Computed values

According to DFT (r2SCAN), LiAg2VO4 (lithium silver vanadium oxide) (I-42m) has a net spin moment of 0.00 μB/atom.
At the DFT-PBEsol level, PdH (palladium monohydride) (Fm-3m) shows a computed band gap of 0.00 eV. In experiments on it, the band gap is 0 eV (a metal, no gap).
At the DFT (r2SCAN) level, GaHf2AsTe2 (P-4m2) shows a r2SCAN resistivity of a square wire of width 8 nm at room temperature of 148.5 μΩ-cm.
According to r²SCAN+rVV10, CsZnPS4 (I-4) has an atomic volume of 26.8 Å^3/atom.
At the DFT (r2SCAN) level, BeIn2F4 (beryllium indium fluoride) (P21/m) shows a net spin moment of 0.00 μB/atom.
According to PET-OMAD, quasi-harmonic to first order (on a structure that the potential relaxed and DFT didn't), HfTiRe2 (Fm-3m) has an αL (directional avg., 300 K, ML potential) of 6.7 10⁻⁶/K, a MLIP-predicted mean CLTE, 300 K to 1000 K of 7.0 10⁻⁶/K, an average Grüneisen parameter at room temperature from a machine-learning potential of 1.70, an a-axis CTE at room temperature (MLIP) of 6.7 10⁻⁶/K, a MLIP-predicted axial thermal expansion coefficient αb at room temperature of 6.7 10⁻⁶/K and a linear thermal expansion coefficient αc at room temperature calculated with a machine learning interatomic potential of 6.7 10⁻⁶/K.
At the isotropic Eliashberg theory in PBEsol level, WReB (tungsten rhenium boride) (Ima2) shows an isotropic Eliashberg Tc of 5.8 K.
At the DFT (r2SCAN) level, intermetallic MgHg2 (I4/mmm) shows a net spin moment of 0.00 μB/atom.
At the DFT (r2SCAN) level, Ca2MnCdSb2F2 (P-4m2) (remark: or more) shows an effective hole mass mh* along the direction of largest mass of 50 m_e.
According to r²SCAN+rVV10, Y3CI4 (C2/m) has an atomic volume of 30.5 Å^3/atom.
At the DFT (r2SCAN) level, Sn3F8 (tritin octafluoride) (C2/m) shows a computed band gap of 3.90 eV.
According to DFT (r2SCAN), NaLiY2O4 (sodium lithium yttrium oxide) (C2) has a high-frequency dielectric constant ε∞ (r2SCAN) of 3.50.
According to hybrid DFT (HSE06), Tl2Si2O7 (C2/m) has a ΔHf of -1.85 eV per atom.
According to evGW0, KBeSb (potassium beryllium antimonide) (P-6m2) has a computed band gap of 1.75 eV.
At the r²SCAN+rVV10 level, SnWO4 (tin(II) tungstate) (Pnna) shows a ΔHf of -2.07 eV per atom. In the lab, SnWO4 (phase not stated) shows a formation enthalpy of -1163 kJ/mol (298 K).
At the DFT (r2SCAN) level, Nb5Si3 (pentaniobium trisilicide) (I4/mcm) shows a net spin moment of 0.00 μB/atom.
According to r²SCAN+rVV10, Sc2AlN (P63/mmc) has a net spin moment of 0.00 μB/atom.
At the DFT (r2SCAN) level, YRu2Si2 (yttrium ruthenium silicide) (I4/mmm) shows a logarithmic moment ω_log of the Eliashberg spectral function at the r2SCAN level of 21.3 meV and an electron–phonon coupling constant times mean square phonon energy in r2SCAN of 213 meV².
At the HSE06+D3 level, InBr (indium monobromide) (Cmcm) shows a net spin moment of 0.00 μB/atom.
At the DFT (r2SCAN) level, intermetallic La3Yb (Pm-3m) shows a mass density of 6.73 g cm⁻³, an atomization energy per atom of 3.44 eV per atom and an electronic density of states at the Fermi level N(EF) of 1.57 per eV per atom.
According to r²SCAN+rVV10, Tl2Cu2HfSe4 (C222) has a net spin moment of 0.00 μB/atom.
According to DFT (LDA), IrPtB (iridium platinum boride) (Fddd) has a TD-DFT reflectivity R at λ = 58.4 nm of 26.9 %, a TD-DFT reflectivity R at λ = 30.4 nm of 2.61 %, an inverse absorption coefficient α⁻¹ at 58.4 nm from time-dependent density functional theory of 4.8 nm and an inverse absorption coefficient α⁻¹ at 30.4 nm from time-dependent density functional theory of 12.4 nm.
According to DFT (r2SCAN), CaSnP2Se6 (R3) has a ΔHf of -0.64 eV per atom.
According to G0W0@r²SCAN (with r²SCAN's spin-orbit coupling added), Li2PbGeO4 (I-42m) has a computed direct QP gap (G₀W₀+SOC) of 4.14 eV and a computed G0W0+SOC direct–fundamental gap difference of 0.10 eV.
At the hybrid DFT (HSE06) level, NaCa4(BO3)3 (P1) shows a computed band gap of 6.34 eV.
At the DFT (r2SCAN) level, α-NaVO3 (C2/c) shows an atomic volume of 13.8 Å^3/atom. In the lab, NaVO3 (Cc) shows a volume of 13.74 Å³/atom (diffraction).
According to r²SCAN+rVV10, InSbTe3 (P21/m) has a net spin moment of 0.00 μB/atom.
According to hybrid DFT (HSE06), KSb4O6Br (P6/mmm) has a computed minimum direct band gap of 3.88 eV.
According to hybrid DFT (HSE06), RbH (P63/mmc) has a ΔHf of -0.17 eV per atom. Measurements on RbH (Fm-3m) find a formation enthalpy of -50 kJ/mol (298 K).
According to DFT (r2SCAN), NaSnN (sodium tin nitride) (P63mc) has a high-frequency dielectric constant ε∞ (r2SCAN) of 7.43.
At the DFT (r2SCAN) level, Dy3BiGe3S12 (R3c) shows an atomic volume of 22.0 Å^3/atom.
According to DFT (r2SCAN), KReO4 (I41/amd) has an optical dielectric constant of 2.35, a lowest optical phonon frequency at Γ of 21 1/cm and a frequency of the highest optical mode at the Γ point (LO–TO splitting included) of 1009 1/cm.